Computed values

InGa₃Al₂N₆ (#8), uniaxially strained by -2% along [100] by MACE-MPA-0 (machine-learned potential) => V/N 11.9 Å³/atom
ordered Ga₀.₅Al₀.₅As (#156) by GGA-PBE => V/N 23.6 Å³/atom
Au2O (Pn-3m) by PET-OMAD-S+D3(BJ) (machine-learned potential) => V/N 16.7 Å³/atom
Fe2NF (R-3m) by GGA-PBEsol => V/N 10.3 Å³/atom
NbPBr (#187), biaxial ε∥ = +0.75%, (0001) plane by PBE+D3(BJ) => V/N 19.5 Å³/atom
In₂PO₅ (#2), biaxial ε∥ = -1.5%, (001) plane by GGA-PBEsol => V/N 12.3 Å³/atom; vs measured: unstrained In2PO5 (P-1): volume 12.28 Å³/atom (diffraction)
wurtzite GaP (P63mc) by PBE+D4 => V/N 20.0 Å³/atom; vs measured: GaP (F-43m): volume 20.24 Å³/atom (diffraction)
LuNi2B2C (I4/mmm) by GGA-PBEsol => V/N 10.3 Å³/atom
perovskite CaPdH3 (Pm-3m) by SevenNet-l3i5 (machine-learned potential) => V/N 10.4 Å³/atom
ordered In₀.₅Ga₀.₅Sb (#156) by GGA-PBEsol => V/N 31.4 Å³/atom
GeSb2Se2Te2 (R-3m) by MACE-MPA-0 (machine-learned potential) => V/N 27.4 Å³/atom
tetrabromostannane (SnBr₄) (#14) by PET-MAD-S 1.6+D3(BJ) (machine-learned potential) => V/N 36.2 Å³/atom; vs measured: volume 38.96 Å³/atom (diffraction)
ordered NaGaSe₁.₅Te₀.₅ (#160) by PBE+D3(BJ) => V/N 26.6 Å³/atom
Si₅C₃Ge₂ (#44), uniaxially strained by +1% along [001] by PET-MAD-S 1.6 (machine-learned potential) => V/N 13.7 Å³/atom
Mn3HgSeSTe2 (P3m1) by GGA-PBEsol => V/N 27.2 Å³/atom
MoSSe (#164) by PET-MAD-S 1.6+D3(BJ) (machine-learned potential) => V/N 19.2 Å³/atom